DFT results

When NiAs-type NbS (+1% isotropic strain within the (0001) plane) is calculated with PBEsol, the DOS near E_F (about ±0.2 eV) is 0.653 states/eV per atom, the Fermi velocity averaged over the Fermi surface is 5.210 10⁵ m/s, the strain energy E_s is 2.573 meV per atom and the half-trace of the in-plane stress tensor (compression negative) is 2.857 GPa. We ran WC on Ag2CuSn (P3m1, No. 156) (at p = 2.5 GPa) and found that its DOS near E_F (about ±0.2 eV) is 0.344 states/eV per atom. When CuSe (P63mc, No. 186) is calculated with PBE, the DOS near E_F (about ±0.2 eV) is 0.805 states/eV per atom, the Fermi velocity averaged over the Fermi surface is 4.462 10⁵ m/s and the total energy with respect to the P63/mmc structure is 15.83 meV per atom. When Ge2Sn (P-3m1, No. 164) is calculated with PBE, the DOS near E_F (about ±0.2 eV) is 0.099 states/eV per atom. We ran r²SCAN+D3(BJ) on Cd (R-3m, No. 166) and found that its DOS near E_F (about ±0.2 eV) is 0.330 states/eV per atom. We ran r²SCAN on In2AlP3 (P-3m1) and found that its DOS near E_F (about ±0.2 eV) is 0.445 states/eV per atom. We ran PBE+D3(BJ) on SnReS4 (P-6m2, No. 187) (under uniaxial strain of +3% in the [1-100] direction) and found that its DOS near E_F (about ±0.2 eV) is 0.339 states/eV per atom, its strain energy E_s is 4.708 meV per atom and its stress along the uniaxial loading direction (positive for tension) is 3.145 GPa. When Pt2CuAl (P4/mmm, No. 123) (+3.6% strain along [001], no Poisson relaxation) is calculated with r²SCAN+rVV10, the DOS near E_F (about ±0.2 eV) is 0.220 states/eV per atom. When WCrSe6 (P4/mmm, No. 123) is calculated with PBEsol, the DOS near E_F (about ±0.2 eV) is 0.995 states/eV per atom, the spin polarization ratio near the Fermi energy is 39.49 % and the largest single-site spin moment (m_max) is 1.968 μB. When Mn2AlB2 MAB phase (Cmmm, No. 65) is calculated with r²SCAN, the DOS near E_F (about ±0.2 eV) is 0.316 states/eV per atom, the spin polarization ratio near the Fermi energy is 49.64 % and the largest single-site spin moment (m_max) is 0.502 μB. In the lab, it shows an ordered moment of 0.71 μB (for Mn, 1.6 K, neutron powder diffraction). We ran vdW-DF-cx on ordered In0.5Ga0.5As0.5Sb0.5 (Pmm2, No. 25) (at p = 2 GPa) and found that its DOS near E_F (about ±0.2 eV) is 0.383 states/eV per atom. When Sc6Al2CN (Fm-3m, No. 225) is calculated with r²SCAN, the DOS near E_F (about ±0.2 eV) is 0.308 states/eV per atom. When rutile WO2 is calculated with PBE, the DOS near E_F (about ±0.2 eV) is 0.297 states/eV per atom. When ordered W0.5Mo0.5CoAl2 (Pmm2, No. 25) (+1% isotropic strain within the (001) plane) is calculated with vdW-DF-cx (remark: not the ground state), the DOS near E_F (about ±0.2 eV) is 0.868 states/eV per atom, the spin polarization ratio near the Fermi energy is 4.47 % and the largest single-site spin moment (m_max) is 0.680 μB. We ran PBE on Ni2Cu3 (R-3m, No. 166) and found that its DOS near E_F (about ±0.2 eV) is 0.917 states/eV per atom, its spin polarization ratio near the Fermi energy is -53.14 % and its largest single-site spin moment (m_max) is 0.398 μB. When FePtPdNi (Pmmm, No. 47) (-2.4% isotropic strain within the (010) plane) is calculated with PBE, the DOS near E_F (about ±0.2 eV) is 0.867 states/eV per atom, the Fermi velocity averaged over the Fermi surface is 3.149 10⁵ m/s, the spin polarization ratio near the Fermi energy is -55.60 %, the largest single-site spin moment (m_max) is 3.135 μB, the strain energy E_s is 14.08 meV per atom and the half-trace of the in-plane stress tensor (compression negative) is -7.091 GPa. When TaMoSe3Te (P3m1, No. 156) is calculated with SCAN, the DOS near E_F (about ±0.2 eV) is 0.545 states/eV per atom. We ran PBE on Ba2RuNbO6 (P4/mmm, No. 123) (+2% isotropic strain within the (001) plane) and found that its DOS near E_F (about ±0.2 eV) is 0.273 states/eV per atom, its spin polarization ratio near the Fermi energy is -46.32 %, its largest single-site spin moment (m_max) is 1.010 μB, its strain energy E_s is 10.66 meV per atom and its half-trace of the in-plane stress tensor (compression negative) is 6.267 GPa. When K2AuInI6 (P4/mmm) (at 6 GPa) is calculated with r²SCAN+rVV10 (remark: doubtful), the DOS near E_F (about ±0.2 eV) is 0.088 states/eV per atom. When HgSb3 (Pm-3m, No. 221) is calculated with LDA, the DOS near E_F (about ±0.2 eV) is 0.677 states/eV per atom. We ran PBEsol on Ni2AsBi (P-6m2, No. 187) (+0.75% isotropic strain within the (0001) plane) and found that its DOS near E_F (about ±0.2 eV) is 0.627 states/eV per atom, its Fermi velocity averaged over the Fermi surface is 5.463 10⁵ m/s, its strain energy E_s is 0.666 meV per atom and its half-trace of the in-plane stress tensor (compression negative) is 0.783 GPa. When NaCl-type InTe is calculated with PBE+D3, the DOS near E_F (about ±0.2 eV) is 0.468 states/eV per atom and the Fermi velocity averaged over the Fermi surface is 9.989 10⁵ m/s. We ran RPBE on ordered Ta0.5Nb0.5C (P-6m2, No. 187) and found that its DOS near E_F (about ±0.2 eV) is 0.837 states/eV per atom. We ran optB88-vdW on MoReS4 (Cm, No. 8) and found that its DOS near E_F (about ±0.2 eV) is 0.447 states/eV per atom.